Q: What does r2SCAN+D3(BJ)-ATM give for SnPt2O6 (C2/m)?
A: The computed band gap is 1.92 eV.

Task: estimate the PBEsol result for a (110)-oriented surface of tetragonal V5RhPt4 (P4/mmm) (thickness t = 7.6 Å).
Answer: computed band gap 0.00 eV

Task: estimate the N12 result for orthorhombic Sc2Hf3Zr3N8 (Fmmm).
Answer: computed band gap 0.00 eV

Task: estimate the PBEsol result for monoclinic TiNiAl5 (Cm).
Answer: computed band gap 0.00 eV

Task: estimate the LDA result for tetragonal MgCdSSe (P4/mmm).
Answer: computed band gap 0.00 eV

Task: estimate the LDA result for a (11-20) surface slab of AgInSe2 (thickness ≈ 9 Å, indices referred to the ordered cell, S substituted for the outermost Se).
Answer: computed band gap 0.55 eV

As measured, Zr2Si (tetragonal, I4/mcm) has a band gap of 0 eV (metallic, no gap).
Q: What does HSE06 give for Zr2Si (I4/mmm)?
A: The computed band gap is 0.00 eV.

Task: estimate the HSE03 result for a (100)-oriented surface of monoclinic CaFeO2Cl (C2/m) (thickness t = 18.7 Å) (remark: not the ground state).
Answer: computed band gap 1.91 eV

Q: What does HSE06 give for monoclinic InAlGaP2As (C2)?
A: The computed band gap is 1.99 eV.

Task: estimate the HSE06 result for a (11-20)-oriented surface of trigonal Y3Sb2Se (P-3m1) (thickness t = 6.4 Å).
Answer: computed band gap 0.00 eV

Task: estimate the DD-r2SCANH result for Al2Te5 (I4/m).
Answer: computed band gap 1.89 eV

Q: What does DSH give for cubic BaPbZr2O6 (Fm-3m)?
A: The computed band gap is 5.06 eV.

When AgGaS2 (Pna21) is measured, the band gap is 2.7 eV (nanostructure, 295 K, optical absorption).
Q: What does LDA give for a (010)-oriented surface of orthorhombic AgGaS2 (Pna2_1) (thickness t = 7.9 Å)?
A: The computed band gap is 1.60 eV.

Q: What does r2SCAN give for a (11-20)-oriented surface of hexagonal KAuCl2 (P6_3/mmc) (thickness t = 5.0 Å)?
A: The computed band gap is 4.22 eV.

Task: estimate the r2SCAN+SOC result for a (101)-oriented surface of tetragonal TaNb2Si2 (P4/mbm) (thickness t = 12.3 Å).
Answer: computed band gap 0.00 eV

Task: estimate the evGW0@r2SCAN result for trigonal ZnGeWO6 (P-31c).
Answer: computed band gap 4.02 eV

Task: estimate the r2SCAN+SOC result for a (110)-oriented surface of tetragonal Ti5Ru3 (P4/mmm) (thickness t = 6.5 Å).
Answer: computed band gap 0.00 eV

Task: estimate the PBEsol result for orthorhombic Ca4Au3Zn (Pmm2).
Answer: computed band gap 0.00 eV

Task: estimate the HSE06 result for the (001) surface of Ti3VO8 (Immm) (9.7 Å film).
Answer: computed band gap 0.00 eV

Task: estimate the EV93 result for trigonal TiMn2O6 (P-31m) (remark: not the ground state).
Answer: computed band gap 1.11 eV

Task: estimate the PBEsol result for a (110)-oriented surface of monoclinic CaZnTeO5 (C2/c) (thickness t = 10.1 Å).
Answer: computed band gap 2.10 eV

Task: estimate the HSE06 result for a (110)-oriented surface of tetragonal Ti5Te4 (I4/m) (thickness t = 21.4 Å).
Answer: computed band gap 0.00 eV

Q: What does HSE06 give for a (11-20)-oriented surface of hexagonal VW2CN2 (P-6m2) (thickness t = 8.5 Å)?
A: The computed band gap is 0.00 eV.

Task: estimate the HSE06 result for tetragonal Nb3W4Mo (P4mm).
Answer: computed band gap 0.00 eV

Q: What does GW (G0W0@r2SCAN) give for trigonal Al2Si2P3Br3 (P31m)?
A: The computed band gap is 3.19 eV.

Q: What does HISS give for the (10-10) surface of BaMnP2Se8 (P-3) (10.5 Å film)?
A: The computed band gap is 0.68 eV.

Q: What does OFR2 give for the (001) surface of Ta2V2C3 (C2/m) (14.9 Å film)?
A: The computed band gap is 0.00 eV.

Q: What does HISS give for TiMo8 (I4/mmm)?
A: The computed band gap is 0.00 eV.

Task: estimate the r2SCAN result for tetragonal Cs2HgF4 (I4/mmm).
Answer: computed band gap 2.51 eV

Task: estimate the HSE06 result for the (010) surface of Cs2SnHg2Te4 (C2/m) (7.0 Å film).
Answer: computed band gap 1.60 eV

Task: estimate the TM result for a (110)-oriented surface of monoclinic Pd8Si2S (C2/m) (thickness t = 11.5 Å).
Answer: computed band gap 0.00 eV

Task: estimate the HSEsol result for monoclinic YPSe (P2_1/m).
Answer: computed band gap 0.00 eV